Calculated properties

Task: estimate the r2SCAN+rVV10 result for Rb2TaSBr5 [I4mm].
Answer: hydrostatic pressure coefficient of the energy gap -84.9 meV/GPa, theoretical derivative of the band gap with respect to ln V 1.49 eV, theoretical dE_g^dir/d ln V 1.60 eV and bulk modulus B 17.5 GPa

Task: estimate the r2SCAN meta-GGA result for Cs$_2$Sb$_2$OF$_{10}$ [P2/c].
Answer: hydrostatic pressure coefficient of the energy gap 36.8 meV/GPa, theoretical derivative of the band gap with respect to ln V -0.58 eV, theoretical dE_g^dir/d ln V -0.70 eV and bulk modulus B 15.8 GPa

Task: estimate the r2SCAN+rVV10 result for CsMgAuS$_2$ [Cmme].
Answer: hydrostatic pressure coefficient of the energy gap -133 meV/GPa, theoretical derivative of the band gap with respect to ln V 3.71 eV, theoretical dE_g^dir/d ln V 3.71 eV and bulk modulus B 27.9 GPa

Q: What does r2SCAN meta-GGA give for Li3B7O12 [P-1]?
A: The hydrostatic pressure coefficient of the energy gap is 87.1 meV/GPa, the theoretical derivative of the band gap with respect to ln V is -4.94 eV, the theoretical dE_g^dir/d ln V is -4.97 eV and the bulk modulus B is 56.7 GPa.

Task: estimate the r2SCAN+rVV10 result for BaAg$_2$SiTeS$_3$ [Cm].
Answer: hydrostatic pressure coefficient of the energy gap -56.2 meV/GPa, theoretical derivative of the band gap with respect to ln V 2.33 eV, theoretical dE_g^dir/d ln V 4.74 eV and bulk modulus B 41.5 GPa

Experimentally, Mg2TiO4 (cubic inverse spinel, Fd-3m) has a bulk modulus of 166 GPa (powder, 300 K, high-pressure XRD).
Task: estimate the r2SCAN meta-GGA result for inverse spinel Mg2TiO4 [Imma].
Answer: hydrostatic pressure coefficient of the energy gap 3.8 meV/GPa, theoretical derivative of the band gap with respect to ln V -0.61 eV, theoretical dE_g^dir/d ln V -1.21 eV and bulk modulus B 160 GPa

Task: estimate the r2SCAN meta-GGA result for LaYCu2O2Te2 [P4mm].
Answer: hydrostatic pressure coefficient of the energy gap 28.7 meV/GPa, theoretical derivative of the band gap with respect to ln V -2.15 eV, theoretical dE_g^dir/d ln V 0.60 eV and bulk modulus B 75.1 GPa

Q: What does r2SCAN+rVV10 give for Cs$_2$RbNbTe$_4$ [I-42m]?
A: The hydrostatic pressure coefficient of the energy gap is -57.4 meV/GPa, the theoretical derivative of the band gap with respect to ln V is 0.73 eV, the theoretical dE_g^dir/d ln V is 0.73 eV and the bulk modulus B is 12.8 GPa.